Within PBE0@PBE, a 2D form of lead monoselenide (Cmcm) (N = 3 layers) is found to have an ionization potential (IP) of 5.1 eV. A sheet of alpha-SnSe (Pnma) (3 layers) was studied in r²SCAN+rVV10, where its ionization potential (IP) equals 4.6 eV. In the lab, SnSe (orthorhombic (GeS-type, Pnma)) shows an ionisation energy of 4.92 eV ((100) face, XPS secondary cut-off). disilicon dinitride oxide(010) (Cmc2$_{1}$) (5.5 Å slab) was studied in DFT-PBE, where its ionization potential (IP) equals 6.1 eV. Within DFT-HSE06, cadmium tetraphosphide(010) (P2$_{1}$/c) (7.7 Å slab) (remark: doubtful: the cells may differ in a second way, such as a distortion that only some of them made, so their differences needn't come from the stated change) is found to have an ionization potential (IP) of 5.1 eV. A sheet of HfZrS3Se (Cm) (1 layer) was studied in DFT (LDA) (remark: doubtful), where its ionization potential (IP) equals 6.1 eV. CaYAsS(110) (P4/mmm) (8.5 Å slab) was studied in DFT-PBEsol, where its ionization potential (IP) equals 4.0 eV. Within DFT-PBE, chalcostibite copper antimony disulphide(100) (Pnma) (9.0 Å slab) is found to have an ionization potential (IP) of 5.1 eV. Experimentally, CuSbS2 (Pnma) has an ionisation energy of 4.98 eV (thermally treated, after in vacuo surface cleaning, residual Na and oxide, XPS). Within DFT-PBE, a sheet of W3S5Te (remark: doubtful) is found to have an ionization potential (IP) of 4.9 eV. Pb$_{2}$SSe(110) (P4/mmm) (12.0 Å slab) was studied in HSE06@PBE, where its ionization potential (IP) equals 4.6 eV. θ-aluminum(III) oxide(100) (C2/m) (17.2 Å slab) was studied in DFT-PBEsol, where its ionization potential (IP) equals 6.9 eV. GaAl$_{4}$As$_{5}$(100) (I$\bar{4}$) (9.0 Å slab) was studied in DFT-PBE, where its ionization potential (IP) equals 4.8 eV. zinc-blende SiGe(110) (F$\bar{4}$3m) (5.9 Å film with H-terminated surfaces) was studied in DFT-PBE, where its ionization potential (IP) equals 4.8 eV. Within DFT-PBE, LaSi$_{2}$NbO$_{8}$(100) (I$\bar{4}$m2) (10.4 Å slab) is found to have an ionization potential (IP) of 6.9 eV. Within WC, orthorhombic perovskite strontium zirconium trioxide(100) (Pnma) (8.7 Å slab) is found to have an ionization potential (IP) of 5.8 eV. A sheet of Ti2Te3S was studied in DFT-HSE06 (remark: doubtful), where its ionization potential (IP) equals 5.0 eV. Within DFT (LDA), CaFe$_{2}$PAs(100) (I4mm) (3.9 Å slab) (remark: doubtful) is found to have an ionization potential (IP) of 4.9 eV. monoclinic hafnium(IV) oxide(001) (5.2 Å slab) was studied in HSE06@PBE, where its ionization potential (IP) equals 8.4 eV. Within HSE06@PBE, a sheet of Hf3ZrS4Se4 (P3m1) (1 layer) is found to have an ionization potential (IP) of 6.2 eV. Within DFT-HSE06, Ca$_{4}$P$_{2}$O(100) (I4/mmm) (4.5 Å slab) is found to have an ionization potential (IP) of 3.3 eV. Within HSE06@PBE, layered hexagonal aluminium nitride(11$\bar{2}$0) (6.6 Å slab) is found to have an ionization potential (IP) of 5.7 eV. When AlN (P63mc) is measured, the ionisation energy is 9.5 eV (air-exposed epitaxial film, unchanged after sputter and anneal, synchrotron ARUPS). Si$_{3}$C$_{2}$Ge(100) (Imm2) (9.7 Å slab) was studied in DFT-r2SCAN, where its ionization potential (IP) equals 5.5 eV. Within revTPSS, the (11-20) surface of Cd2Zn3S3Se2 (R3m) (4.0 Å film) is found to have an ionization potential (IP) of 6.0 eV. Within DFT-r2SCAN, the (11-20) surface of SnSi2CGe2 (P3m1) (7.6 Å film) is found to have an ionization potential (IP) of 4.8 eV. A bismuth-on-sulfur substitution (site 4 of 5) in a sheet of W$_{2}$MoS$_{5}$Se (on 1 of 15 sublattice sites) was studied in DFT-PBE (remark: doubtful), where its ionization potential (IP) equals 5.6 eV.